Computed values

trigonal SnSi5C6 in P3m1, C-site B (site 6 of 6), site fraction 1/24
functional: GFN1-xTB (tight binding)
calculated widest gap near the Fermi level: 1.380 eV
calculated gap between filled and empty levels: 0.000 eV

CdI2-type rhodium ditelluride, (10-10) facet, 13.5-Å-thick slab
functional: DFT-PBE
calculated band gap: 0.00 eV
observed: bulk RhTe2 (Pa-3): band gap = 0 eV (a metal, no gap)